- orthorhombic GeS$_{2}$ (space group Fdd2): PBEsol unit cell dimension a 11.512 Å, length of lattice vector b 22.520 Å, cell length c 7.301 Å [lab value: a = 11.66, b = 22.34, c = 6.86 Å (diffraction, on the paper's own axes)]
- laurite (RuS$_{2}$): B3LYP unit cell dimension a 5.708 Å [lab value: a = 5.61 Å (laurite)]
- K2WO4 (space group C2/m): BLYP cell volume per atom 20 A^3/atom [lab value: volume 18.36 Å³/atom (diffraction)]
- wurtzite OZn: r2SCAN+rVV10 stiffness matrix element C33 222 GPa, stiffness matrix element C44 36.4 GPa, stiffness matrix element C66 38.6 GPa [lab value: C33 210.9 GPa (single crystal), C44 42.5 GPa (hexagonal (6mm), single crystal), C66 45 GPa (hexagonal 6 mm, single crystal, 298 K)]